Al4CuZr (space group Cmme) / GGA-PBEsol / density 4.259 g/cm³ / mean distance to the nearest neighbour 2.566 Å / lattice constant a 5.231 Å / lattice constant b 8.046 Å / lattice constant c 9.735 Å / mean distance from the Zr site to its 2 nearest neighbours 2.616 Å
NbAs (space group I4_1md) / GGA-PBEsol / density 8.119 g/cm³ / mean distance to the nearest neighbour 2.604 Å / lattice constant a 3.440 Å / lattice constant c 11.60 Å / mean distance from the As site to its 6 nearest neighbours 2.608 Å [experiment: density = 7.93 g/cm³ (tetragonal), a = 3.452, c = 11.68 Å (NbAs type)]
TaSbS5 (space group I4mm) / GGA-PBEsol / density 3.345 g/cm³ / mean distance to the nearest neighbour 2.351 Å / lattice constant a 6.059 Å / lattice constant c 12.52 Å / mean distance from the S site to its 2 nearest neighbours 2.568 Å
InCa3 (space group Fm-3m) / GGA-PBE / density 2.984 g/cm³ / mean distance to the nearest neighbour 3.489 Å / lattice constant a 8.058 Å / mean distance from the In site to its 8 nearest neighbours 3.489 Å [experiment: a = 7.86 Å (Fe3Al type (D0_3))]
Zn2NaBO3F2 (space group R-3c), at 5 GPa / r²SCAN / density 4.087 g/cm³ / mean distance to the nearest neighbour 1.746 Å / shortest distance from Zn to another atom 1.863 Å
InZn (space group C2/m) / GGA-PBEsol / density 7.447 g/cm³ / mean distance to the nearest neighbour 2.843 Å / lattice constant a 5.812 Å / lattice constant b 3.299 Å / lattice constant c 4.631 Å / β of the conventional cell 115.2 °
Al3Ga2NAs4 (space group I-4m2) / GGA-PBEsol / density 4.546 g/cm³ / mean distance to the nearest neighbour 2.307 Å / lattice constant a 3.859 Å / lattice constant c 26.20 Å / mean distance from the N site to its 4 nearest neighbours 2.055 Å
GaIn2As3 (space group Cc) / GGA-PBE / density 5.259 g/cm³ / mean distance to the nearest neighbour 2.557 Å / lattice constant a 7.397 Å / lattice constant b 12.84 Å / lattice constant c 7.385 Å / β of the conventional cell 109.3 °
A15 V3Si (space group Pm-3n) / GGA-PBEsol / density 5.985 g/cm³ / mean distance to the nearest neighbour 2.392 Å / lattice constant a 4.648 Å / mean distance from the V site to its 14 nearest neighbours 2.701 Å [experiment: density = 5.67 g/cm³ (X-ray), a = 4.732 Å (diffraction)]
WGe (space group P-6m2) / GGA-PBEsol / density 13.63 g/cm³ / mean distance to the nearest neighbour 2.563 Å / lattice constant a 3.173 Å / lattice constant c 3.584 Å / mean distance from the Ge site to its 6 nearest neighbours 2.563 Å
ST12 Ge / GGA-PBEsol / density 5.925 g/cm³ / mean distance to the nearest neighbour 2.482 Å / lattice constant a 5.928 Å / lattice constant c 6.951 Å / shortest distance from Ge to another atom 2.482 Å [experiment: density = 5880 kg/m³, or 5.88 g/cm³ (γ, tP12, metastable, decompressed from high pressure), a = 5.93, c = 6.98 Å (γ, tP12, metastable, decompressed from β-Ge)]
Al2AsSb (space group R3m) / GGA-PBE / density 3.891 g/cm³ / mean distance to the nearest neighbour 2.540 Å / lattice constant a 4.226 Å / lattice constant c 20.75 Å / mean distance from the Al site to its 4 nearest neighbours 2.592 Å
YTaO4 (space group C2/c) / GGA-PBEsol / density 4.250 g/cm³ / mean distance to the nearest neighbour 1.915 Å / lattice constant a 13.21 Å / lattice constant b 8.077 Å / lattice constant c 11.58 Å / β of the conventional cell 122.4 ° [experiment: YTaO4 (phase not stated): density = 7.5 g/cm³ (Nb-activated phosphor)]
SnCdO2 (space group P4mm) / PBE+D3(BJ) / density 6.415 g/cm³ / mean distance to the nearest neighbour 2.221 Å / lattice constant c 4.326 Å / mean distance from the Cd site to its 4 nearest neighbours 2.243 Å
YGa4InN6 (space group Cm) / GGA-PBEsol / density 6.052 g/cm³ / mean distance to the nearest neighbour 1.981 Å / lattice constant a 12.18 Å / lattice constant b 3.328 Å / lattice constant c 7.892 Å / β of the conventional cell 103.5 °
Mo2V2Se3Te5 (space group P3m1) / rev-vdW-DF2 / density 6.966 g/cm³ / mean distance to the nearest neighbour 2.636 Å / lattice constant a 3.463 Å / lattice constant c 26.82 Å / mean distance from the V site to its 6 nearest neighbours 2.605 Å
PbYPSe (space group P4/mmm) / GGA-PBE / density 6.457 g/cm³ / mean distance to the nearest neighbour 2.959 Å / lattice constant a 4.185 Å / lattice constant c 5.962 Å / mean distance from the Se site to its 6 nearest neighbours 2.966 Å
Th2Ag (space group I4/mcm) / r²SCAN / density 11.29 g/cm³ / mean distance to the nearest neighbour 3.119 Å / lattice constant a 7.610 Å / lattice constant c 5.811 Å / mean distance from the Ag site to its 2 nearest neighbours 2.905 Å [experiment: a = 7.56, c = 5.84 Å (CuAl2 type)]
AuAgTi6 (space group P4/mmm), P4/mmm atomic arrangement with 33% mixed pairs / GGA-PBE / density 7.210 g/cm³ / mean distance to the nearest neighbour 2.884 Å
AlSc3N4 (space group P-6m2) / GGA-PBE / density 3.540 g/cm³ / mean distance to the nearest neighbour 2.108 Å / lattice constant a 3.658 Å / lattice constant c 8.820 Å / mean distance from the Sc site to its 4 nearest neighbours 2.131 Å
MgY2NiLi (space group Cmmm) / GGA-PBEsol / density 3.946 g/cm³ / mean distance to the nearest neighbour 2.771 Å / lattice constant a 11.06 Å / lattice constant b 11.24 Å / lattice constant c 3.625 Å / mean distance from the Li site to its 9 nearest neighbours 3.136 Å
rock-salt ScS / GGA-PBE / density 3.592 g/cm³ / mean distance to the nearest neighbour 2.611 Å / lattice constant a 5.222 Å / mean distance from the Sc site to its 6 nearest neighbours 2.611 Å [experiment: density = 3.66 g/cm³ (x-ray), a = 5.192 Å (Guinier powder X-ray diffraction)]
ZrTiGe2 (space group Pmmn) / GGA-PBE / density 6.614 g/cm³ / mean distance to the nearest neighbour 2.673 Å / lattice constant a 3.829 Å / lattice constant b 7.536 Å / lattice constant c 4.948 Å / mean distance from the Zr site to its 12 nearest neighbours 2.988 Å
SnGe3S4 (space group Pm) / rev-vdW-DF2 / density 4.414 g/cm³ / mean distance to the nearest neighbour 2.481 Å / lattice constant a 4.309 Å / lattice constant b 3.765 Å / lattice constant c 10.78 Å / β of the conventional cell 90.17 °
Pt5InAl (space group P4/mmm) / GGA-PBE / density 15.89 g/cm³ / mean distance to the nearest neighbour 2.615 Å / lattice constant a 4.022 Å / lattice constant c 7.219 Å / mean distance from the Al site to its 8 nearest neighbours 2.524 Å
Lu2ZnS4 (space group Fd-3m) / GGA-PBEsol / density 5.922 g/cm³ / mean distance to the nearest neighbour 2.441 Å / lattice constant a 10.68 Å / mean distance from the Zn site to its 4 nearest neighbours 2.360 Å
AlWCAs (space group P3m1) / GGA-PBEsol / density 7.793 g/cm³ / mean distance to the nearest neighbour 2.135 Å / lattice constant a 3.578 Å / lattice constant c 5.723 Å / mean distance from the As site to its 4 nearest neighbours 2.441 Å
ZrSi3O8 (space group C2) / GGA-PBEsol / density 2.358 g/cm³ / mean distance to the nearest neighbour 1.649 Å / lattice constant a 7.452 Å / lattice constant b 7.618 Å / lattice constant c 7.528 Å / β of the conventional cell 90.08 °
MoAs2 (space group I4/mmm) / PBE+D3(BJ) / density 8.680 g/cm³ / mean distance to the nearest neighbour 2.735 Å / lattice constant a 3.349 Å / lattice constant c 8.387 Å / mean distance from the Mo site to its 8 nearest neighbours 2.735 Å
AlIn3As3P (space group R3m) / GGA-PBEsol / density 4.984 g/cm³ / mean distance to the nearest neighbour 2.527 Å / lattice constant a 4.196 Å / lattice constant c 41.11 Å / mean distance from the P site to its 4 nearest neighbours 2.511 Å
NbTaN2 (space group P-6) / GGA-PBE / density 10.88 g/cm³ / mean distance to the nearest neighbour 2.088 Å / lattice constant a 5.230 Å / lattice constant c 5.834 Å / mean distance from the Nb site to its 6 nearest neighbours 2.177 Å
VTaO4 (space group Pmn2_1) / GGA-PBEsol / density 7.493 g/cm³ / mean distance to the nearest neighbour 1.914 Å / lattice constant a 3.007 Å / lattice constant b 9.349 Å / lattice constant c 4.666 Å / mean distance from the V site to its 6 nearest neighbours 1.990 Å